Calculated properties

At the r2SCAN+rVV10 level, BN in Fmm2, #42 shows a unit-cell parameter a of 2.504 Å, a b of 6.532 Å, a lattice constant c of 4.329 Å, a mass density of 2.328 g/cc, an average nearest-neighbor distance ⟨dNN⟩ of 1.444 Å and a minimum distance from B to its nearest neighbors of 1.444 Å. Experimentally, BN (zincblende, F-43m) has a density of 3.49 g/cm³ (ceramic, sintered compact).

At the r2SCAN level, FeMnPt3Ni in P4mm, #99 (at p = 2 GPa) (remark: not the ground state) shows an electronic density of states near the Fermi level (within about 0.2 eV) of 0.830 states/eV per atom, a degree of spin polarisation around EF of -56.45 % and a highest spin magnetic moment among all atomic sites of 3.877 μB.

At the LDA level, 1T-VTe2 in P-3m1, #164 (FM ordering) (remark: doubtful) shows an atomic volume of 23 Å³ per atom. Experimentally, VTe2 (C2/m) has a volume of 24.47 Å³/atom (diffraction).

According to HSE06, TaW2Se4Te2 in P3m1, #156 (remark: doubtful: it includes the strain energy of another functional's geometry) has a ΔEf of -0.5 eV/atom.

According to PBEsol, TaMnNiRh in I-4m2 has an electronic density of states near the Fermi level (within about 0.4 eV) of 0.838 states/eV per atom and a highest spin magnetic moment among all atomic sites of 2.390 μB.

According to PBEsol, Pb2FeTaO6 in Pmm2 (remark: not the ground state) has an electronic density of states near the Fermi level (within about 0.2 eV) of 0.307 states/eV per atom, a degree of spin polarisation around EF of -47.26 % and a highest spin magnetic moment among all atomic sites of 3.284 μB. In experiments on Pb2FeTaO6 (alloy, R3m), the ordered moment is 3.08 μB (for Fe, 10 K, neutron powder diffraction).

According to PBEsol, Al6P3AsSb2 in P3m1, #156 has an atomic volume of 24 Å³ per atom.

At the r2SCAN level, CeCoNiSb2 in P4/nmm, #129 shows an electronic density of states near the Fermi level (within about 0.2 eV) of 1.066 states/eV per atom.